DFT results

1. Na2CoO3 (C2/m): DFT-r2SCAN heat of formation -1.5 eV/atom
2. KH2PO4 (Cc): DFT-r2SCAN heat of formation -2.0 eV/atom; vs experiment: KH2PO4 (I-42d): formation enthalpy = -1568.3 kJ/mol (298 K)
3. Li3Bi (P63/m): DFT-r2SCAN heat of formation -0.5 eV/atom; vs experiment: Li3Bi (Fm-3m): formation enthalpy = -230 kJ/mol, or -0.6 eV/atom (298 K, thermochemical tables)
4. Na2PtH4 (I4/mmm): DFT-r2SCAN heat of formation -0.4 eV/atom
5. Na4CoS4 (P-421c): DFT-r2SCAN heat of formation -0.9 eV/atom
6. Li2RaZrS4 (I-42m): DFT-r2SCAN heat of formation -1.8 eV/atom
7. BiMgO2I (P4mm): r2SCAN+rVV10 heat of formation -1.8 eV/atom
8. HBr2 (C2/m): r2SCAN+rVV10 heat of formation -0.2 eV/atom